Simulation summary

With PET-OMat-S (machine-learned potential), we obtain for CuO (P42/mmc) (+1.5% biaxial strain in the (001) plane, other dimensions held) (remark: without LO-TO splitting) a highest zone-center phonon frequency of 501 cm⁻¹. In experiments on unstrained CuO (monoclinic (tenorite), C2/c), the highest zone-centre phonon is 625 cm⁻¹ (powder, 300 K, Raman spectroscopy).
With LDA, we obtain for CdI2-type SnSe$_{2}$ (under uniaxial strain of +1.5% in the [1$\bar{1}$00] direction) (remark: without LO-TO splitting) a highest zone-center phonon frequency of 241 cm⁻¹.
Calculations on InAlAsP (#31) (at the lattice parameters of InGaAsP) with PBEsol (remark: without LO-TO splitting) yield a highest zone-center phonon frequency of 417 cm⁻¹.
With MACE-MPA-0 (machine-learned potential), we obtain for ScAlO$_{3}$ (#155) (remark: without LO-TO splitting) a highest zone-center phonon frequency of 654 cm⁻¹.